Calculated properties

According to DFT-PBEsol, Y2GeSiO7 in C2/m has a shortest Ge–neighbor distance in the first coordination shell of 1.736 Å and a d_max from Ge to its first coordination shell of 1.754 Å. According to rVV10, cubic indium monoselenide (InSe) in No. 225 (with the lattice vectors of InTe) has an electronic density of states near the Fermi level (within about 0.2 eV) of 0.671 states/eV per atom and an avg. Fermi velocity vF of 6.386 10⁵ m/s. At the DFT-PBEsol level, tetragonal TaSbV2O10 in No. 75 shows a unit-cell edge length a of 6.734 Å, a c-axis lattice parameter of 3.915 Å, a crystallographic density Dx of 5.281 g cm⁻³, an average nearest-neighbor distance of 1.764 Å, a shortest O–neighbor distance in the first coordination shell of 1.708 Å and a d_max from O to its first coordination shell of 2.070 Å. According to PET-MAD-S 1.6 (machine-learned potential), orthorhombic ZnHgSeTe in No. 25 has a formation enthalpy of -0.46 eV/atom. At the HSE06@PBE level, SrAl6HfO12 in C2 (-1.5% biaxial strain in the (001) plane) shows a theoretical direct band gap of 5.307 eV. At the DFT-PBEsol level, wurtzite InN in P63mc shows an atomic volume of 15.5 Å^3/atom. As measured, it has a volume of 15.39 Å³/atom (diffraction). According to rSCAN, tetragonal ordered Sn0.25Si0.75 in No. 115 (with the lattice vectors of GeSi3) has a theoretical energy gap of 0.18 eV. At the DFT (LDA) level, rhombohedral Fe6TeSe5 in No. 146 (external pressure of 8 GPa) shows a net spin moment of 0.00 μ_B/atom. According to RPBE, cubic CsTlF3 in No. 225 (+2% biaxial strain parallel to (001)) has a theoretical energy gap of 1.89 eV. At the PET-OMAD-S (machine-learned potential) level, monoclinic Ag2LaPS4 in No. 12 shows an incompressibility of 68 GPa. At the DFT (r2SCAN) level, NbW2Si6 in C2/m shows an electronic density of states near the Fermi level (within about 0.2 eV) of 0.240 states/eV per atom. At the SCAN level, trigonal FeMoPBi in No. 156 (applied [0001]–[1-100] shear of +1.12%) shows a net spin moment of 0.43 μ_B/atom. According to DFT-PBE, cubic ordered GaP0.875As0.125 in No. 216 (+2.25% biaxial strain parallel to (111)) has an atomic volume of 21.9 Å^3/atom. At the GFN1-xTB (tight binding) level, orthorhombic WTi2VS8 in No. 35 (+3.6% (001) biaxial strain, out-of-plane dimension fixed) (remark: doubtful: it relaxed to a cell whose proportions differ from the given one's by over 8%) shows an electronic density of states near the Fermi level (within about 0.4 eV) of 1.511 states/eV per atom, an energy difference ΔE with respect to the unstrained lattice of 25.48 meV/atom and a ⟨σ∥⟩ (tension positive) of 5.356 GPa. At the DFT (LDA) level, rhombohedral SnSi11 in No. 146 shows a formation enthalpy of 0.05 eV/atom. At the DFT (r2SCAN) level, hexagonal cadmium sulfide (CdS) in No. 194 (external pressure of 3 GPa) shows a theoretical energy gap of 1.09 eV. Experiment gives CdS (wurtzite, P63mc) at ambient pressure a band gap of 2.42 eV (at Γ). According to PET-OMAD-S (machine-learned potential), SnCdTe2 in P4/mmm has an atomic volume of 28.7 Å^3/atom. According to DFT (r2SCAN), BaLaZr2O6 in Fm-3m has an incompressibility of 169 GPa. According to DFT (r2SCAN), tetragonal SrCa4Fe2O8 in No. 139 has a largest on-site spin moment of 2.760 μ_B. According to DFT-PBE, monoclinic Ni3Ag3Sn2 in No. 6 (+2.4% biaxial strain parallel to (001)) has an electronic density of states near the Fermi level (within about 0.2 eV) of 0.489 states/eV per atom, an energy difference ΔE with respect to the unstrained lattice of 6.964 meV/atom and a ⟨σ∥⟩ (tension positive) of 2.725 GPa. At the GFN1-xTB (tight binding) level, CuPt-ordered Ga0.5Al0.5As in No. 160 (uniaxial strain ε = -3% along [1-100]) (remark: without LO-TO splitting) shows a highest optical phonon frequency at Γ of 335 cm^-1. At the DFT-PBE level, a 2D form of PbSnSe3 (+2.4% in-plane uniaxial strain perpendicular to the shortest lattice vector, other dimensions fixed) (remark: doubtful) shows an electron work function of 5.70 eV. According to PET-MAD-S 1.6 (machine-learned potential), orthorhombic Nb2CuAl in No. 47 (+2% (001) biaxial strain, out-of-plane dimension fixed) has an energy difference ΔE with respect to the unstrained lattice of 13.05 meV/atom and a ⟨σ∥⟩ (tension positive) of 6.280 GPa. According to DFT-PBEsol, tetragonal HfNbNi2 in No. 123 (external pressure of 3 GPa) has a theoretical energy gap of 0.00 eV. According to DFT-PBE, cubic W6Mn6B in No. 227 has a unit-cell edge length a of 11.03 Å. At the DFT-PBEsol level, a 2D form of ZrVSe2Te2 (remark: doubtful) shows an electron work function of 4.86 eV. At the PBE0@PBE level, orthorhombic cadmium metastannate shows a theoretical energy gap of 3.20 eV. Experiment gives CdSnO3 (Pnma) a band gap of 3.0 eV (powder). At the MACE-MPA-0 (machine-learned potential) level, trigonal YScInN3 in No. 156 shows a formation enthalpy of -1.10 eV/atom. At the MACE-MPA-0 (machine-learned potential) level, hexagonal InAl3C3 in No. 187 (uniaxial strain ε = -1.5% along [1-100]) shows an energy difference ΔE with respect to the unstrained lattice of 1.684 meV/atom and a longitudinal stress in uniaxial tension (+) or compression (−) of -2.588 GPa. According to PET-OMat-S (machine-learned potential), orthorhombic SrZrGa2Pb2 in No. 38 has a polycrystalline shear modulus in the Voigt-Reuss-Hill approximation of 12.95 GPa and a Young's modulus E in the Hill approximation of 35.04 GPa. According to LDA (VWN), tetragonal zinc selenide (ZnSe) in No. 129 (remark: doubtful: it includes the strain energy of another functional's geometry) has an E − EZB of 180.3 meV/atom. According to DFT (r2SCAN), a 2D form of ordered SnS1.25Se0.75 (remark: doubtful) has a conduction band minimum below the vacuum level of 5.13 eV.